MgCuP in F-43m
functional: HSE06 hybrid DFT
calculated E_gap: 1.6 eV

Rb2AgAsSe4 in Fddd
functional: r2SCAN+rVV10
net magnetization: 0.0 μB/atom

Cu2Se (copper(I) selenide) in P43212, #96
functional: r2SCAN+rVV10
V/N: 16 Å³/atom
lab value: Cu2Se (F-43m): volume = 16.60 Å³/atom (diffraction)

chalcopyrite BeGeAs2
functional: r2SCAN meta-GGA
V/N: 20 Å³/atom

ZnAgMgLiAs2 in P-4m2, #115
functional: r2SCAN meta-GGA
density: 5.20 g/cm3
atomisation energy per atom: 2.70 eV atom⁻¹

In3O6B in P63/m, #176
functional: HSE06 hybrid DFT
calculated E_gap: 3.5 eV

Be3ZnTe4 in I-42m, #121
functional: TASK
calculated offset of the lowest direct gap above the band gap from the TASK meta-GGA: 0.27 eV

FeAuO2 in R-3m, (01-12) surface
functional: r2SCAN+U
γ_surf: 0.8 J/m²